DFT results

2H-tungsten(IV) selenide, uniaxial strain ε = -0.8% along [1-100] / B3PW91 / computed smallest direct gap: 2.655 eV [expt.: unstrained WSe2 (P63/mmc): smallest direct gap 1.62 eV (300 K, piezoreflectance)]
CdSnO2 [P4mm], on the lattice of PbSnO2 / HSE06@PBE / computed smallest direct gap: 1.526 eV
NaK<sub>2</sub>Cl<sub>3</sub> [#164], +1.5% (0001) biaxial strain, out-of-plane dimension fixed / DFT (PBEsol) / computed smallest direct gap: 4.870 eV
Sr<sub>2</sub>SiCO<sub>6</sub> [#155], +3% biaxial strain parallel to (0001) / HSE06@PBE / computed smallest direct gap: 5.043 eV
Zn2NBr [P3m1] / DFT (PBEsol) (remark: doubtful: the gap is so narrow that the bands may be crossed or inverted) / computed smallest direct gap: 0.106 eV [expt.: Zn2NBr (Pna21): band gap 3.28 eV]
NbTaAgLiO<sub>6</sub> [#146], at the lattice parameters of NaLiTaNbO<sub>6</sub> / HSE06@PBE / computed smallest direct gap: 4.091 eV
W4SeS7 [Cm], -3.6% biaxial strain in the (100) plane / PBE+D3(BJ) / computed smallest direct gap: 1.196 eV
ScZnAlO4 [R3m], -1.5% biaxial strain in the (0001) plane / DFT-LDA / computed smallest direct gap: 3.329 eV